Calculated properties

Experimentally, GaP (P63mc) has a = 3.839, c = 6.34 Å (nanostructure, powder X-ray diffraction). Experimentally, unstrained GaP (zinc blende, F-43m) has a density of 4.138 g/cm³. According to GGA-PBEsol, hexagonal gallium phosphide (uniaxially strained by +0.5% along [11-20]) has a unit-cell edge length a of 3.831 Å, a lattice constant c of 6.311 Å, a mass per unit volume of 4.155 g/cm³, an avg. NN distance rNN of 2.351 Å, a smallest first-neighbour distance of phosphorus of 2.351 Å and a d_max from P to its first coordination shell of 2.362 Å.
According to GGA-PBEsol, Ge2 Si2 Ta1 W1 in C2/m (+3% (010) biaxial strain) has a unit-cell edge length a of 9.032 Å, a b-axis length of 3.204 Å, a lattice constant c of 6.757 Å, a mass per unit volume of 10.37 g/cm³, an avg. NN distance rNN of 2.698 Å and a smallest first-neighbour distance of silicon of 2.694 Å.
At the GGA-PBEsol level, SrMnO3 in I4/mcm shows a unit-cell edge length a of 5.336 Å, a lattice constant c of 7.550 Å, a mass per unit volume of 5.888 g/cm³ and an avg. NN distance rNN of 2.038 Å.
At the r²SCAN level, K3Sb2Cl9 in P321 (+3% biaxial strain in the (0001) plane) shows a unit-cell edge length a of 7.746 Å, a lattice constant c of 9.025 Å, a mass per unit volume of 2.407 g/cm³, an avg. NN distance rNN of 2.731 Å, a smallest first-neighbour distance of potassium of 3.086 Å and a d_max from K to its first coordination shell of 3.476 Å.
According to GGA-PBEsol, LaGdO3 in P3m1 has a unit-cell edge length a of 3.811 Å, a lattice constant c of 5.931 Å, a mass per unit volume of 7.662 g/cm³ and an avg. NN distance rNN of 2.335 Å.
At the GGA-PBEsol level, Al2 B1 Ga1 N4 in Pmm2 shows a unit-cell edge length a of 2.952 Å, a b-axis length of 2.958 Å, a lattice constant c of 8.635 Å, a mass per unit volume of 4.196 g/cm³ and an avg. NN distance rNN of 1.804 Å.
According to GGA-PBEsol, La8N4S3Se3 in Pm (-2.25% biaxial strain in the (001) plane) has a unit-cell edge length a of 6.893 Å, a b-axis length of 3.954 Å, a lattice constant c of 15.68 Å, a mass per unit volume of 5.833 g/cm³, an avg. NN distance rNN of 2.545 Å and a smallest first-neighbour distance of nitrogen of 2.313 Å.
At the GGA-PBEsol level, Si1 Sn1 in P6₃mc (at 6 GPa) shows a unit-cell edge length a of 4.125 Å, a lattice constant c of 20.24 Å, a mass per unit volume of 4.904 g/cm³, an avg. NN distance rNN of 2.525 Å, a smallest first-neighbour distance of silicon of 2.523 Å and a d_max from Si to its first coordination shell of 2.540 Å.
In experiments on unstrained ZnO (hexagonal (6mm), P63mc), the density is 5.68 g/cm³ (single crystal). In experiments on unstrained ZnO (zinc-blende, F-43m), a = 4.47 Å. According to GGA-PBE, B3 zinc oxide (-1.5% (111) biaxial strain) has a unit-cell edge length a of 4.585 Å, a mass per unit volume of 5.609 g/cm³, an avg. NN distance rNN of 1.985 Å, a smallest first-neighbour distance of oxygen of 1.985 Å, a d_max from O to its first coordination shell of 1.988 Å and an ε⊥ (normal to the (111) plane) of 1.212 %.
At the PBE+U level, Ba2YFe3O7 in C2/m shows a unit-cell edge length a of 7.701 Å, a b-axis length of 23.59 Å, a lattice constant c of 5.626 Å and a β (conventional cell) of 133.2 °.
As measured, VO2 (P42/mnm) has a = 4.54 Å (rutile, X-ray diffraction) and a density of 4.67 g/cm³ (rutile). According to GGA-PBEsol, rutile vanadium dioxide has a unit-cell edge length a of 4.536 Å, a lattice constant c of 2.802 Å, a mass per unit volume of 4.777 g/cm³ and an avg. NN distance rNN of 1.905 Å.
At the r2SCAN+D3(BJ) level, Mo1 S2 Te2 W1 in Cm (+1.5% (100) biaxial strain) shows a unit-cell edge length a of 13.86 Å, a b-axis length of 3.411 Å, a lattice constant c of 5.863 Å, a mass per unit volume of 7.328 g/cm³, an avg. NN distance rNN of 2.509 Å and a smallest first-neighbour distance of tungsten of 2.391 Å.
At the r²SCAN level, Ta2 Ti1 W3 in P2/m (-1.2% (100) biaxial strain) shows a unit-cell edge length a of 2.830 Å, a b-axis length of 4.465 Å, a lattice constant c of 7.801 Å, a mass per unit volume of 16.20 g/cm³, an avg. NN distance rNN of 2.732 Å and a smallest first-neighbour distance of tungsten of 2.709 Å.
In the lab, unstrained MoSi2 (MoSi2 type (C11b), I4/mmm) shows a = 3.21, c = 7.88 Å. In the lab, unstrained MoSi2 (tetragonal MoSi2 type, I4/mmm) shows a density of 6.28 g/cm³. At the GGA-PBE level, α-MoSi2 in I4/mmm (+2.4% uniaxial strain along [001]) shows a unit-cell edge length a of 3.204 Å, a lattice constant c of 8.063 Å, a mass per unit volume of 6.103 g/cm³, an avg. NN distance rNN of 2.625 Å, a smallest first-neighbour distance of molybdenum of 2.625 Å and a d_max from Mo to its first coordination shell of 2.706 Å.
According to GGA-PBE, Al1 Ga1 P2 in P-4m2 (+1.5% (001) biaxial strain) has a unit-cell edge length a of 3.955 Å, a lattice constant c of 10.84 Å, a mass per unit volume of 3.107 g/cm³, an avg. NN distance rNN of 2.395 Å, a smallest first-neighbour distance of gallium of 2.398 Å and a d_max from Ga to its first coordination shell of 2.402 Å.
According to GGA-PBE, Al1 As1 Co2 La2 in P4mm has a unit-cell edge length a of 4.214 Å, a lattice constant c of 7.114 Å, a mass per unit volume of 6.540 g/cm³, an avg. NN distance rNN of 2.630 Å, a smallest first-neighbour distance of arsenic of 2.429 Å and a d_max from As to its first coordination shell of 2.429 Å.
According to GGA-PBEsol, Cr2FeRuN in P4/mmm (at 4.5 GPa) has a unit-cell edge length a of 3.748 Å, a lattice constant c of 3.652 Å, a mass per unit volume of 8.899 g/cm³, an avg. NN distance rNN of 2.003 Å, a smallest first-neighbour distance of nitrogen of 1.826 Å and a d_max from N to its first coordination shell of 1.874 Å.
According to GGA-PBEsol, As1 Cd2 Cl1 in R3m (-2.4% (0001) biaxial strain) has a unit-cell edge length a of 4.310 Å, a lattice constant c of 20.96 Å, a mass per unit volume of 4.954 g/cm³, an avg. NN distance rNN of 2.573 Å, a smallest first-neighbour distance of chlorine of 2.745 Å and a d_max from Cl to its first coordination shell of 2.964 Å.
At the GGA-PBEsol level, Ge3 Mo1 Si5 W3 in P4mm (+1.2% (001) biaxial strain) shows a unit-cell edge length a of 3.278 Å, a lattice constant c of 15.86 Å, a mass per unit volume of 9.801 g/cm³, an avg. NN distance rNN of 2.599 Å, a smallest first-neighbour distance of silicon of 2.569 Å and a d_max from Si to its first coordination shell of 2.705 Å.
In the lab, Ge2Sb2Te5 (trigonal, P-3m1) shows a density of 6.441 g/cm³ (X-ray density). According to GGA-PBEsol, GST in P1 has a unit-cell edge length a of 6.029 Å, a b-axis length of 7.313 Å, a lattice constant c of 7.313 Å, a mass per unit volume of 6.317 g/cm³ and an avg. NN distance rNN of 2.859 Å.
According to GGA-PBEsol, CoCuIn2 in P-6m2 (at 6 GPa) has a unit-cell edge length a of 2.968 Å, a lattice constant c of 8.104 Å, a mass per unit volume of 9.458 g/cm³, an avg. NN distance rNN of 2.627 Å, a smallest first-neighbour distance of copper of 2.708 Å and a d_max from Cu to its first coordination shell of 2.968 Å.
At the rev-vdW-DF2 level, Mo1 Nb2 S8 W1 in P-6m2 shows a unit-cell edge length a of 3.244 Å, a lattice constant c of 24.42 Å, a mass per unit volume of 5.388 g/cm³, an avg. NN distance rNN of 2.444 Å, a smallest first-neighbour distance of molybdenum of 2.426 Å and a d_max from Mo to its first coordination shell of 2.426 Å.
According to GGA-PBE, In6AlAs4Sb3 in R3m (-1% biaxial strain in the (0001) plane) has a unit-cell edge length a of 4.429 Å, a lattice constant c of 77.15 Å, a mass per unit volume of 5.250 g/cm³, an avg. NN distance rNN of 2.691 Å, a smallest first-neighbour distance of arsenic of 2.667 Å and a d_max from As to its first coordination shell of 2.701 Å.
According to GGA-PBE, B1 N2 Sc1 in C2/m has a unit-cell edge length a of 11.20 Å, a b-axis length of 2.702 Å, a lattice constant c of 5.508 Å, a mass per unit volume of 3.701 g/cm³, an avg. NN distance rNN of 1.653 Å and a β (conventional cell) of 115.7 °.
At the r²SCAN level, Ge1 Ni1 Pt1 Si1 in P2₁/m (uniaxially strained by +1.5% along [010]) shows a unit-cell edge length a of 5.293 Å, a b-axis length of 3.597 Å, a lattice constant c of 6.015 Å, a mass per unit volume of 10.28 g/cm³, an avg. NN distance rNN of 2.368 Å and a smallest first-neighbour distance of platinum of 2.413 Å.
In the lab, HgTe (zincblende, F-43m) shows a density of 8.076 g/cm³ (300 K). At the GGA-PBEsol level, cinnabar-type mercury telluride shows a unit-cell edge length a of 4.512 Å, a lattice constant c of 10.16 Å, a mass per unit volume of 9.124 g/cm³, an avg. NN distance rNN of 2.745 Å, a smallest first-neighbour distance of mercury of 2.745 Å and a d_max from Hg to its first coordination shell of 3.099 Å.
At the GGA-PBE level, Al1 In4 P5 in R3m (-3% (0001) biaxial strain) shows a unit-cell edge length a of 4.021 Å, a lattice constant c of 51.69 Å, a mass per unit volume of 4.413 g/cm³, an avg. NN distance rNN of 2.478 Å, a smallest first-neighbour distance of indium of 2.516 Å and a d_max from In to its first coordination shell of 2.579 Å.
According to GGA-PBEsol, Hf1 N6 Nb2 Ti2 Zr1 in P3m1 has a unit-cell edge length a of 3.090 Å, a lattice constant c of 30.37 Å, a mass per unit volume of 8.404 g/cm³, an avg. NN distance rNN of 2.168 Å, a smallest first-neighbour distance of titanium of 2.109 Å and a d_max from Ti to its first coordination shell of 2.175 Å.
Measurements on SrTiO3 (Pm-3m) at ambient pressure find a = 3.905 Å and a density of 5.13 g/cm³ (synthetic). According to GGA-PBEsol, cubic strontium titanate (at 4.5 GPa) has a unit-cell edge length a of 3.866 Å, a mass per unit volume of 5.273 g/cm³, an avg. NN distance rNN of 2.093 Å, a smallest first-neighbour distance of titanium of 1.933 Å, a d_max from Ti to its first coordination shell of 1.933 Å and a volumetric change of -2.282 %.
According to rev-vdW-DF2, Al1 N3 P2 in C2/m (+1% (001) biaxial strain) has a unit-cell edge length a of 13.79 Å, a b-axis length of 3.188 Å, a lattice constant c of 7.934 Å, a mass per unit volume of 2.948 g/cm³, an avg. NN distance rNN of 1.720 Å and a smallest first-neighbour distance of nitrogen of 1.660 Å.
When unstrained CeO2 (Fm-3m) is measured, the density is 7.1 g/cm³. When unstrained CeO2 (cerianite, Fm-3m) is measured, a = 5.411 Å. According to GGA-PBEsol, ceria (CeO2) in Fm-3m (+0.5% biaxial strain in the (111) plane) has a unit-cell edge length a of 5.406 Å, a mass per unit volume of 7.237 g/cm³, an avg. NN distance rNN of 2.326 Å, a smallest first-neighbour distance of oxygen of 2.326 Å, a d_max from O to its first coordination shell of 2.346 Å and an ε⊥ (normal to the (111) plane) of -0.554 %.
According to r²SCAN, Ag3 In1 in P-3m1 has a unit-cell edge length a of 3.027 Å, a lattice constant c of 9.514 Å, a mass per unit volume of 9.643 g/cm³, an avg. NN distance rNN of 2.917 Å, a smallest first-neighbour distance of indium of 3.022 Å and a d_max from In to its first coordination shell of 3.027 Å.